According to GGA-PBE, AlAs₃Ga₄P₂(112̄0) surface in R3m, no. 160 (t_film = 3.9 Å) has an ionization energy of 5.31 eV. At the WC level, rock-salt lead selenide(110) surface in Fm3̄m, no. 225 (t_film = 8.8 Å) shows an ionization energy of 4.62 eV. At the rev-vdW-DF2 level, a two-dimensional crystal of SiP (silicon phosphide) in C2/m, no. 12 (1L nanosheet) shows an ionization energy of 6.11 eV. At the WC level, Ga₃In₂Sb₅(100) surface in Imm2, no. 44 (t_film = 8.9 Å) shows an ionization energy of 4.48 eV. According to PBE+D3(BJ), a two-dimensional crystal of BiSbSeTe₂ in R3m, no. 160 (N = 2 layers) (remark: doubtful) has an ionization energy of 4.96 eV. According to GGA-PBE, wurtzite silver bromide(112̄0) surface (t_film = 4.4 Å) has an ionization energy of 5.83 eV. When AgBr (Fm-3m) is measured, the ionisation energy is 6 eV (p-type). At the PBEsol+D3 level, zinc-blende ZnS(110) surface (t_film = 5.7 Å) shows an ionization energy of 6.00 eV. When it is measured, the ionisation energy is 7.5 eV ((110) face, photoemission). At the r²SCAN level, InN₃ScY(112̄0) surface in P3m1, no. 156 (t_film = 8.3 Å) shows an ionization energy of 3.62 eV. According to PBEsol+D3, the (010) surface of Al2Se3 in Cc (6.7 Å film) has an ionization energy of 5.88 eV. According to GGA-PBEsol, α-germanium telluride(112̄0) surface in R3m, no. 160 (t_film = 6.2 Å) has an ionization energy of 4.78 eV. According to GGA-PBEsol, a two-dimensional crystal of AlBP₂ has an ionization energy of 5.31 eV. At the PBEsol+D3 level, a sheet of In2GaSe2S in Cm (2 layers) (remark: doubtful) shows an ionization energy of 5.63 eV. According to HSE06@PBE, a two-dimensional crystal of MoO₆W in Pm, no. 6 (N = 2 layers) (remark: doubtful) has an ionization energy of 8.76 eV. At the PBE+D3(BJ) level, GeO₄Si(010) surface in Cmmm, no. 65 (t_film = 15.3 Å) shows an ionization energy of 7.65 eV. According to GGA-PBE, Cd₅SSe₂Te₂(112̄0) surface in R3m, no. 160 (t_film = 6.7 Å) has an ionization energy of 5.52 eV. At the HSE06@PBE level, cotunnite-type calcium hydride(010) surface (t_film = 7.1 Å) shows an ionization energy of 5.21 eV. At the GGA-PBEsol level, the (100) surface plane of HfTiO₄ (hafnium titanate) in Pmma, no. 51 (t_film = 5.8 Å) shows an ionization energy of 6.53 eV. According to HSE06@PBE, CdS₂SeZn₂(112̄0) surface in P3m1, no. 156 (t_film = 7.9 Å) has an ionization energy of 6.53 eV. At the HSE06@PBE level, the (110) surface plane of SnSe₂ (tin diselenide) in I4̄2d, no. 122 (t_film = 17.8 Å) shows an ionization energy of 6.79 eV. At the HSE06 level, H₃LiMg(112̄0) surface in R3c, no. 161 (t_film = 7.4 Å) shows an ionization energy of 6.06 eV. At the TPSS level, ClMg₂P(112̄0) surface in P3m1, no. 156 (t_film = 7.9 Å) shows an ionization energy of 5.00 eV. According to HSE06@PBE, Ba₂HfO₄(001) surface in I4/mmm, no. 139 (t_film = 13.6 Å) has an ionization energy of 4.88 eV. At the GGA-PBE level, InKTe₂(101) surface in I4/mcm, no. 140 (t_film = 11.4 Å) shows an ionization energy of 4.81 eV. At the LDA level, the (100) surface of Ge5Si in Imm2 (8.1 Å film, hydrogen-capped) shows an ionization energy of 4.14 eV. At the optB88-vdW level, a sheet of WMoSe4 in Cm (1 layer) shows an ionization energy of 5.46 eV. According to GGA-PBEsol, the (010) surface plane of SrF₂ (strontium fluoride) in Pnma, no. 62 (t_film = 5.7 Å) has an ionization energy of 7.42 eV. In experiments on SrF2 (Fm-3m), the ionisation energy is 10.96 eV (printed as work function, Fermi energy plus half the gap). At the HSE06 level, BrCd₂ClH₂O₂(112̄0) surface in P3m1, no. 156 (t_film = 3.7 Å) shows an ionization energy of 8.35 eV. At the GGA-PBEsol level, a two-dimensional crystal of GaInSeTe in R3m, no. 160 (N = 3 layers) (remark: doubtful) shows an ionization energy of 5.57 eV. According to HSE06, the (11-20) surface of MgSnN2 in R3m (10.1 Å film) has an ionization energy of 5.51 eV. At the GGA-PBEsol level, C₂NbSi(112̄0) surface in R3m, no. 160 (t_film = 6.4 Å) shows an ionization energy of 4.15 eV. According to LDA, a two-dimensional crystal of GeSSb₂Te₃ in R3m, no. 160 (1L nanosheet) (remark: doubtful) has an ionization energy of 5.16 eV. At the LAK level, the (001) surface of tetragonal BaO2 in I4/mmm (6.8 Å film) shows an ionization energy of 4.69 eV.